First-principles data

PET-MAD-S 1.6 (machine-learned potential) predicts that ordered Mg0.25Cd0.75Se0.25S0.25Te0.5 (Pm) has a polycrystalline shear modulus in the Voigt-Reuss-Hill approximation of 14.47 GPa, a VRH-averaged elastic modulus E of 39.11 GPa, a frequency of the highest optical mode at Γ in the computed cell of 303.4 cm-1, an enthalpy of mixing ΔH_mix from the Amm2 end members MgCd3Se2Te2 and MgCd3S2Te2 of 1.930 meV atom⁻¹, a Hill-averaged Poisson ratio of 0.352 and a longitudinal sound velocity vl (polycrystalline) of 3.568 km/s. DFT (LDA) predicts that Ag2HgGeSe2Te2 (Fmm2) (+3% uniaxial strain along [100]) has a computed energy gap of 0.00 eV. r2SCAN+rVV10 predicts that Ge6S2Se3Te (P2/m) has a volume per atom of 21.7 Å^3/atom. DFT (LDA) gives HfInZnZr (P4mm) an E_f of -0.30 eV atom⁻¹. DFT-r2SCAN predicts that Al3NP2 (P63mc) (at 7.5 GPa) has a volume per atom of 15.8 Å^3/atom. DFT-r2SCAN predicts that GaAlAs2 (P3m1) (+1.5% biaxial strain in the (0001) plane) (remark: without LO-TO splitting) has a highest Γ-point phonon frequency of 355 cm-1. DD-RSH-CAM gives ordered Ba0.25Ca0.75Se (P4/mmm) (at 6 GPa) a computed Eg (direct) of 3.126 eV. DFT-r2SCAN predicts that ordered Mg0.5Cd0.25Zn0.25O (P-4m2) (+2% biaxial strain in the (001) plane) has a strain-induced change in total energy of 2.171 meV atom⁻¹ and a mean in-plane stress (negative in compression) of 1.423 GPa. OFR2 gives Hf2N3Nb2 (Imm2) (remark: doubtful: it includes the strain energy of another functional's geometry) an E_f of -1.47 eV atom⁻¹. DFT-PBEsol gives bridgmanite (MgO3Si) (Pnma) a softest optical mode frequency at q = 0 (negative if unstable) of 173.3 cm-1. DFT-r2SCAN gives ordered Ti0.5Zr0.5Mo2 (F-43m) (remark: without LO-TO splitting) a highest Γ-point phonon frequency of 340 cm-1. DFT-PBEsol gives AgGeInS2Te2 (C2) a volume per atom of 28.0 Å^3/atom. WC predicts that ZnCuTeF (P4/nmm) has a density of electronic states g(E) within roughly 0.2 eV on either side of the Fermi level of 0.308 states/eV per atom. DFT-PBEsol gives ordered Ir2Ge0.5Si0.5 (P4/mmm) (on the lattice of Ni4GeSi) a density of electronic states g(E) within roughly 0.2 eV on either side of the Fermi level of 0.592 states/eV per atom. PET-OMat-S (machine-learned potential) predicts that CoCuInNi (Pmmm) (remark: doubtful: the cell and its end members may not have kept one structure) has an enthalpy of mixing ΔH_mix from the P4/mmm end members Ni2CuIn and Co2CuIn of 18.98 meV atom⁻¹. DFT-r2SCAN predicts that HfPdZnZr (P4mm) has a density of electronic states g(E) within roughly 0.2 eV on either side of the Fermi level of 0.835 states/eV per atom, a Fermi-surface average of vF of 3.110 10⁵ m/s, an isotropically averaged Drude plasma energy of 3.907 eV, an in-plane Drude plasma frequency of 3.900 eV, a Drude ħω_p (c-axis component) of 3.923 eV and a directionally averaged resistivity–mean free path product of 12.40 10⁻¹⁶ Ω m². vdW-DF3-opt1 predicts that Pt2SnSrTi (I-4m2) has an E_f of -0.80 eV atom⁻¹. r2SCAN+SOC gives ZrZnAl2 (P4/mmm) a volume per atom of 16.7 Å^3/atom. OFR2 gives W3Fe (Fm-3m) (remark: not the ground state) a volume per atom of 14.7 Å^3/atom. DFT-r2SCAN predicts that HgSe6Sn5 (C2/m) has an E_f of -0.36 eV atom⁻¹. PET-OMAD-S+D3(BJ) (machine-learned potential) gives BiISe (C2/m) (remark: without LO-TO splitting) a highest Γ-point phonon frequency of 182 cm-1. Measurements on BiISe (Pnma) find a highest zone-centre phonon of 181 cm⁻¹ (film, Raman). DFT-r2SCAN predicts that KAuSe2 (P4/mbm) has an ε(0) of 10.0. AM05 gives NbNiTaZn (P4mm) a density of electronic states g(E) within roughly 0.2 eV on either side of the Fermi level of 0.844 states/eV per atom and a Fermi-surface average of vF of 3.367 10⁵ m/s. vdW-DF3-opt1 gives NiAs-type NbS (-1.5% biaxial strain in the (10-10) plane) a softest optical mode frequency at q = 0 (negative if unstable) of 153.2 cm-1. SCAN+rVV10 predicts that O5STi3 (P31m) has an E_f of -2.98 eV atom⁻¹. DFT-r2SCAN predicts that CaP (C2/m) has a density of electronic states g(E) within roughly 0.2 eV on either side of the Fermi level of 0.085 states/eV per atom. DFT-r2SCAN predicts that C2InSeTi4 (P-6m2) has an electron-phonon resistivity at 300 K of 17.6 uOhm cm. r2SCAN+SOC predicts that rutile MoO2 (P42/mnm) has a density of electronic states g(E) within roughly 0.2 eV on either side of the Fermi level of 0.206 states/eV per atom, a max. atomic spin moment ms of 1.855 μ_B and a largest orbital moment magnitude on any atom of 0.062 μ_B. DFT-r2SCAN predicts that Al2CuRu (Fm-3m) (remark: without LO-TO splitting) has a highest Γ-point phonon frequency of 328 cm-1. DFT-PBEsol predicts that CrNi5 (P4/mmm) has a total magnetic moment per atom of 0.33 Bohr magnetons per atom. MACE-MPA-0 (machine-learned potential) predicts that GaNiPt2 (P4/mmm) (+2.25% shear strain between [001] and [100]) has a softest optical mode frequency at q = 0 (negative if unstable) of 83.01 cm-1. DFT-HSE06 predicts that BeHgS2 (P-4m2) has a computed Eg (direct) of 2.120 eV and a directional harmonic mean hole mass ⟨1/mh*⟩⁻¹ of 0.381 m_0.